First-principles data

formula	symmetry	system	functional	remark	volume [Å³ per atom]	experiment
ZrTiO4	I-4m2	+4.5% biaxial strain in the (001) plane	PBE	-	14	-
trigonal W₃Re₇	P3m1	-	PBEsol	-	15	-
SnGeTe2	R-3m	+3.6% biaxial strain in the (0001) plane	MACE-MPA-0 (machine-learned potential)	-	31	-
tetragonal ordered PbS₀.₂Te₀.₈	I4/mmm	at 1.5 gigapascals	PBE	-	33	-
Ru5Ni	P-3m1	-	PBE	-	13	-
tetragonal Sr₂BiTaO₆	I4/m	-	MACE-MPA-0 (machine-learned potential)	-	15	-
orthorhombic Cd₂SnSe₂Te	Imm2	-	PBEsol	-	25	-
rhombohedral ordered In₀.₇₅Ga₀.₂₅As	R3m	under biaxial strain of +1.6% in the (0001) plane	MACE-MPA-0 (machine-learned potential)	-	29	-
rhombohedral Cd₂Zn₃S₄Se	R3m	at 1 gigapascals	PBEsol	-	22	-
tetragonal InLiO	P4/mmm	-	PBE	-	14	-
monoclinic ordered Ga₀.₅Al₀.₅N	Cm	under biaxial strain of -1.2% in the (001) plane	SevenNet-l3i5 (machine-learned potential)	-	11	-
tetragonal ordered Ge₂.₅Si₀.₅N₄	I4̄	under biaxial strain of -1% in the (001) plane	PBEsol	-	11	-
hexagonal ordered CuTe₀.₅Se₀.₅	P6̄m2	-	PET-OMat-S (machine-learned potential)	-	19	-
4H-SrMnO3	P63/mmc	-	PBEsol	not the ground state	12	volume = 11.64 Å³/atom (diffraction)
tetragonal AuInSe₂	I4/mcm	-	LDA	-	21	-
zinc-blende gallium phosphide	F4̄3m	-	PBE	-	21	volume = 20.24 Å³/atom (diffraction)
orthorhombic MoCr₃	Cmmm	-	PBEsol	-	12	-
orthorhombic ordered GaTe₀.₅S₀.₅	Fmmm	-	LDA	-	23	-
rhombohedral CdHgAsBr	R3m	-	PBE	-	33	-
fcc palladium	-	-	PBEsol	-	15	volume = 14.75 Å³/atom (diffraction)
CsCl-type iron monoaluminide	-	under biaxial strain of +1% in the (110) plane	MACE-MPA-0 (machine-learned potential)	-	12	unstrained FeAl (Pm-3m): volume = 12.32 Å³/atom (diffraction)
trigonal HfSSe	P3m1	-	LDA	-	22	-
cubic zirconia	Fm3̄m	-	PBEsol	-	11	volume = 11.34 Å³/atom (diffraction)
monoclinic TiMo₅	P2/m	-	PBEsol	-	15	-